Calculated properties

Within PBEsol, SrCaAuAs (F-43m) is found to have a calculated band gap E$_{g}$ of 0.30 eV.
Within HSE06, rock-salt CaTe (Fm-3m) is found to have a calculated band gap E$_{g}$ of 2.35 eV. In the lab, it shows an optical gap of 4.1 eV.
tetragonal Ga1 O4 Sr2 (I4/mmm, #139) (with the lattice vectors of Sr$_{2}$AlO$_{4}$) was studied in HSE12s, where its calculated band gap E$_{g}$ equals 0.00 eV.
tetragonal As2 Mg4 P1 Rb1 (P4/mmm, #123) was studied in evGW0@r2SCAN, where its calculated band gap E$_{g}$ equals 2.11 eV.
GaAlNP (R3m) (+1% biaxial strain in the (0001) plane) was studied in r2SCAN+rVV10, where its calculated band gap E$_{g}$ equals 0.00 eV.
Within HSE06, triclinic Cd1 Hg1 Pb4 S4 Se2 (P1, #1) is found to have a calculated band gap E$_{g}$ of 1.26 eV.
tetragonal Al4 Ge1 (I4/m, #87) was studied in PBEsol, where its calculated band gap E$_{g}$ equals 0.00 eV.
LuPdSi (P63/mmc) was studied in LAK, where its calculated band gap E$_{g}$ equals 0.00 eV.
Within HSE06, monoclinic Al4 As1 Sb3 (P2$_{1}$, #4) is found to have a calculated band gap E$_{g}$ of 0.42 eV.
Within GW (G₀W₀@HSE06), trigonal Ga1 In2 N3 (P$\bar{3}$m1, #164) (under uniaxial strain of +1.5% in the [0001] direction, other dimensions fixed) is found to have a calculated band gap E$_{g}$ of 1.39 eV.
Sr2Cr3As2O2 (I-4m2) (at 8 GPa) was studied in LDA+U, where its calculated band gap E$_{g}$ equals 0.00 eV.
Within DD-r2SCANH, BaPb2Br5Cl (Cm) is found to have a calculated band gap E$_{g}$ of 5.19 eV.
Within DD-r2SCANH+SOC, NaAgMgSnS4 (I-4) is found to have a calculated band gap E$_{g}$ of 2.99 eV.
Within HISS, tetragonal Ge2 Nb1 Ti2 Zr1 (I4mm, #107) is found to have a calculated band gap E$_{g}$ of 0.00 eV.
Within B3LYP, monoclinic Al2 As2 Cs2 S1 (C2/m, #12) (at p = 8 GPa) is found to have a calculated band gap E$_{g}$ of 2.80 eV.
Within r2SCAN+rVV10, monoclinic Al2 As1 In4 P1 Sb4 (C2, #5) (at p = 2 GPa) is found to have a calculated band gap E$_{g}$ of 0.56 eV.